1. UPSe (P4/nmm): r²SCAN volume 21.7 Å³/atom; vs observed: volume 21.30 Å³/atom (diffraction)
2. CuZnAlSe$_{3}$ (Cm, no. 8): MACE-MPA-0 (machine-learned potential) bulk modulus 55 GPa
3. Lu2CrAlO6 (P4/mmm): AM05 (remark: not the ground state) hole mass (harmonic mean over directions) 1.377 m_e, largest spin moment on one atom 2.612 μB
4. NbV$_{2}$Si (Ama2, no. 40): r²SCAN bulk modulus 196 GPa
5. CsKUBr$_{6}$ (F-43m, no. 216): HSE03 net magnetic moment 0.22 μB/atom
6. mercury(II) cyanamide (P2$_{1}$/c, no. 14): rev-vdW-DF2 mean electron effective mass 1.25 m_e
7. Sr$_{2}$CoB$_{2}$O$_{6}$ (C2/m, no. 12), -1.5% (001) biaxial strain: GGA-PBEsol volume 11.0 Å³/atom
8. WMoPAs$_{3}$ (Cm, no. 8): r²SCAN volume 16.4 Å³/atom
9. ZnCuAl$_{4}$O$_{8}$ (F-43m, no. 216), at a pressure of 8 GPa: N12-SX net magnetic moment 0.07 μB/atom
10. VCo$_{3}$Ge$_{3}$Si (R3, no. 146): r²SCAN (remark: doubtful: it includes the strain energy of another functional's geometry) formation energy -0.08 eV/atom
11. D019 WCo$_{3}$, -1.2% (0001) biaxial strain: HSEsol net magnetic moment 0.62 μB/atom
12. IrCo2RuSi4 (Pmmm), at 5 GPa: r²SCAN longest distance from Si to its first shell of neighbours 2.691 Å, change in volume -1.860 %